Computed values

MoP (P63/mmc) by PET-OMAD-S (machine-learned potential) -> cell volume per atom 14 Å³ per atom; vs observed: MoP (P-6m2): volume = 14.35 Å³/atom (diffraction)
WO3 (Cmcm), +4.5% shear strain between [001] and [100] by LDA -> theoretical bandgap energy 1.4 eV; vs observed: unstrained WO3 (P21/c): band gap = 2.72 eV